DFT results

When Sn3Ge3Si2 (P3m1) (-0.5% biaxial strain in the (11-20) plane) is calculated with SevenNet-0 (machine-learned potential), the E$_{strain}$ is 0.278 meV atom⁻¹ and the average in-plane normal stress (+ tensile, − compressive) is -0.322 GPa.

When monoclinic W$_{2}$GaCuO$_{8}$ (P2, No. 3) (+0.5% isotropic strain within the (010) plane) is calculated with PBE, the maximum distance from Ga to its first-shell neighbors is 2.075 Å and the out-of-plane strain ε$_{⊥}$ for the (010) orientation is -0.500 %.

We ran PBE+D3(BJ) on InGaTe2 (P-6m2) and found that its V/N is 33 Å³/atom.

When rhombohedral TiHfFe$_{2}$O$_{6}$ (R3, No. 146) (at 1.5 GPa) is calculated with LDA, the magnetization M is 0.0 μ_B/atom.

We ran SevenNet-l3i5 (machine-learned potential) on tetragonal scandium orthoaluminate (I4/mcm, No. 140) (remark: without LO-TO splitting) and found that its ω$_{max}$(Γ) is 857 1/cm.

When LiTaO3 (R3c) is measured, the volume is 10.57 Å³/atom (293 K, diffraction). When ferroelectric lithium metatantalate (R3c, No. 161) is calculated with PBE, the V/N is 11 Å³/atom.

When rhombohedral HgCdAsBr (R3m, No. 160) (keeping the CdHgAsCl lattice) is calculated with PBE, the average nearest-neighbor distance is 2.654 Å and the average Br-site bond length (4 nearest neighbors) is 2.976 Å.

We ran PBEsol on double perovskite Cs2AgInF6 (Fm-3m) (+3% uniaxial strain along [001], other dimensions held) (remark: doubtful) and found that its orientationally averaged effective hole mass (harmonic average) is 1.826 m₀.

We ran PBE on a sheet of GeS and found that its in-plane ⟨Y$_{2D}$⟩ is 18.01 N/m.

When MnFe2PtNi8 (Pmm2) is calculated with PET-OMat-S (machine-learned potential), the lowest optical phonon frequency at Γ (imaginary shown as negative) is 94.03 1/cm.

In the lab, SrZrO3 (Pnma) shows a volume of 13.79 Å³/atom (diffraction). When cubic SrZrO3 (Pm-3m) is calculated with rigid-ion Morse (force field), the V/N is 14 Å³/atom.

When ScInN2 (R-3m) is calculated with PBE, the orientationally averaged effective hole mass (harmonic average) is 0.427 m₀.

When hexagonal PbSiN$_{2}$ (P-6m2, No. 187) is calculated with rev-vdW-DF2, the formation energy from the elements is 1.0 eV/atom.

We ran PBEsol on trigonal MoWN$_{2}$ (P-3m1, No. 164) (+0.5% isotropic strain within the (0001) plane) and found that its V/N is 10 Å³/atom.

We ran r2SCAN on rhombohedral Cu$_{8}$HfSc$_{3}$ (R3m, No. 160) and found that its DOS within ~0.4 eV of E$_{F}$ is 0.754 states/eV per atom.

When TiCo2Bi (Fm-3m) is calculated with r2SCAN, the V/N is 14 Å³/atom.

When Hf2VTiSi4 (Pm) is calculated with SevenNet-0 (machine-learned potential), the compression modulus is 148 GPa.

We ran PBEsol on tetragonal Zr$_{4}$CP$_{4}$ (I4/mmm, No. 139) (+1.5% isotropic strain within the (001) plane) and found that its E$_{strain}$ is 5.717 meV atom⁻¹ and its average in-plane normal stress (+ tensile, − compressive) is 2.571 GPa.

When hexagonal Co$_{6}$MoTi (P-6m2, No. 187) is calculated with PBE, the a is 5.082 Å, the c-axis lattice parameter is 4.086 Å, the density is 9.037 g/cm^3 and the average nearest-neighbor distance is 2.469 Å.

We ran r2SCAN on tetragonal AlInPSb (P-4m2, No. 115) and found that its m$_{e}$* is 0.10 m₀.

When TiNi (P21/m) is measured, the volume is 13.64 Å³/atom (diffraction). When B2 TiNi (Pm-3m) is calculated with CHGNet 0.3.0 (machine-learned potential), the V/N is 14 Å³/atom.

We ran LAK on an isolated sheet of Bi$_{6}$SSe$_{4}$Te$_{4}$ (remark: doubtful) and found that its E$_{vac}$ − E$_{CBM}$ is 4.6 eV.

We ran PET-OMat-S (machine-learned potential) on rhombohedral Ge$_{5}$S$_{2}$Se$_{3}$ (R-3m, No. 166) and found that its lowest optical phonon frequency at Γ (imaginary shown as negative) is -118.3 1/cm.

Experimentally, CuTi3 (P4/mmm) has a volume of 15.53 Å³/atom (diffraction). We ran rVV10 on cubic CuTi$_{3}$ (Pm-3n, No. 223) and found that its V/N is 16 Å³/atom.

We ran optB86b-vdW on Be (P63/mmc) (+1.6% biaxial strain in the (0001) plane, other dimensions held) and found that its DOS within ~0.2 eV of E$_{F}$ is 0.070 states/eV per atom, its E$_{strain}$ is 3.995 meV atom⁻¹ and its average in-plane normal stress (+ tensile, − compressive) is 4.893 GPa.

When α-moly disilicide (+2.4% strain along [001], no Poisson relaxation) is calculated with PBE, the DOS within ~0.2 eV of E$_{F}$ is 0.106 states/eV per atom, the E$_{strain}$ is 10.88 meV atom⁻¹ and the uniaxial normal stress (compression negative) is 10.54 GPa.

We ran PBE on beta-Al$_{2}$Ca$_{3}$N$_{4}$ and found that its minimum distance from Al to its nearest neighbors is 1.906 Å and its maximum distance from Al to its first-shell neighbors is 1.981 Å.

When an isolated sheet of GaAl$_{2}$In$_{3}$Se$_{6}$ (in-plane strain: +1.5%, biaxial) is calculated with PBEsol+D3(BJ), the calculated electronic band gap is 1.6 eV.

We ran GFN1-xTB (tight binding) on monoclinic Ni$_{3}$PdSi$_{4}$ (Pm, No. 6) (+2.4% axial strain in the [001] direction) (remark: doubtful: it relaxed to a cell whose proportions differ from the given one's by over 8%) and found that its V/N is 14 Å³/atom.

We ran LDA on PbSbAsO6 (P312) (+1% biaxial strain in the (0001) plane) and found that its calculated min. direct gap is 2.135 eV.

We ran PBEsol on trigonal SnCdCu$_{2}$O$_{4}$ (P-3m1, No. 164) (at 16 GPa) (remark: doubtful) and found that its magnetization M is 0.1 μ_B/atom.

When trigonal AlGa$_{2}$Sb$_{3}$ (P3m1, No. 156) is calculated with PBEsol, the Θ$_{D}$ (elastic) is 263.6 K.